DFT results

tetragonal Sc5Sb4Te (space group I4/m, No. 87)
functional: PBEsol
bulk modulus: 72 GPa

La2CuN3 (space group Immm)
functional: HSE06
total magnetic moment per atom: 0.05 μB per atom

tetragonal Ti2RuPt3Si4 (space group P-4m2, No. 115), at 15 GPa
functional: PBEsol
electronic density of states near the Fermi level (within about 0.2 eV): 0.384 states/eV per atom

monoclinic In8AlGaP6As4 (space group C2, No. 5)
functional: HSE06
computed lowest direct band-gap energy E_dir: 1.133 eV

Mn3B (space group Pnma)
functional: PBEsol
total magnetic moment per atom: 0.38 μB per atom

cubic BaTiO3
functional: GW (G₀W₀@PBE)
computed band gap: 3.05 eV
measured: band gap = 3.41 eV (thermal gap from high-temperature equilibrium conductivity (above 600 C), conductivity minimum vs PO2)

hexagonal TiN (space group P-6m2, No. 187), on the lattice of MoN
functional: HSE06
total magnetic moment per atom: 0.47 μB per atom

In3Ga2BSb6 (space group P3m1), -1% biaxial strain in the (11-20) plane
functional: r²SCAN
lattice constant a: 4.371 Å
lattice constant c: 21.50 Å
ρ_calc: 5.669 g/cm^3
average nearest-neighbor distance: 2.610 Å
shortest In nearest-neighbour distance: 2.753 Å
longest In bond length in the first coordination shell: 2.804 Å

trigonal Rb2KNb3O9 (space group P3m1, No. 156), at 12 GPa
functional: mBJ
strong optical absorption onset E_onset at 10 μm⁻¹: 3.790 eV
optical reflectivity at a wavelength of 589 nm: 15.89 %
refractive index at a wavelength of 589 nm: 2.326
k at 589 nm: 0.000
refractive index at a wavelength of 193 nm: 0.772
k at 193 nm: 1.321

tetragonal LaY3Ag2 (space group P4/mmm, No. 123), +2.4% uniaxial strain along [110]
functional: PBEsol+SOC
volume: 26.5 Å3/atom

Ba4PbBr10 (space group I4/m)
functional: LDA
electron band mass: 1.30 m_e

trigonal VHf3S4Te4 (space group P3m1, No. 156)
functional: LDA
electronic density of states near the Fermi level (within about 0.4 eV): 0.432 states/eV per atom
near-EF spin polarization: 19.08 %
largest on-site spin moment: 0.906 μ_B

HfPd6Al (space group Amm2)
functional: BLYP
electronic density of states near the Fermi level (within about 0.4 eV): 0.460 states/eV per atom

orthorhombic In2AlSb3 (space group Fmmm, No. 69)
functional: PBEsol
computed band gap: 0.00 eV

trigonal LiTlTiF6 (space group P312, No. 149)
functional: PBEsol
enthalpy of formation: -3.01 eV per atom

rhombohedral Cd6BeS3Te4 (space group R3m, No. 160), at 8 GPa
functional: r²SCAN
volume: 25.7 Å3/atom

rhombohedral Mg2LaTaO6 (space group R-3, No. 148)
functional: r²SCAN
median photon energy hν for optical transitions: 8.843 eV

η2-AlCu, +2.25% biaxial strain in the (001) plane
functional: BLYP
electronic density of states near the Fermi level (within about 0.2 eV): 0.227 states/eV per atom
direction-averaged in-plane stress σip (positive for tension): 4.042 GPa

KTlC2O6 (space group R-3)
functional: mBEEF
strong optical absorption onset E_onset at 10 μm⁻¹: 3.425 eV
optical reflectivity at a wavelength of 589 nm: 9.659 %
refractive index at a wavelength of 589 nm: 1.902
k at 589 nm: 0.000
refractive index at a wavelength of 193 nm: 1.573
k at 193 nm: 0.119

tetragonal NbRu5CoAl5 (space group I-4m2, No. 119), at 3 GPa
functional: HSE12s
computed band gap: 0.00 eV

monoclinic Sr2IrGa2 (space group C2/m, No. 12)
functional: HSE06
computed band gap: 0.00 eV

monoclinic C4H12Ag2N4O8Pt (space group P2_1/c, No. 14), at 1.5 GPa
functional: HSE06+D3
longest H bond length in the first coordination shell: 1.019 Å
volume change: -7.609 %

monoclinic Mn3Mg3Se2Te4 (space group Cm, No. 8)
functional: PBEsol
ρ_calc: 4.245 g/cm^3
average nearest-neighbor distance: 2.617 Å
lattice constant a: 16.14 Å
b lattice parameter: 4.408 Å
lattice constant c: 10.32 Å
conventional unit-cell parameter β: 105.2 deg

stishovite (SiO2)
functional: vdW-DF2
volume: 8.3 Å3/atom
measured: volume = 7.77 Å³/atom (diffraction)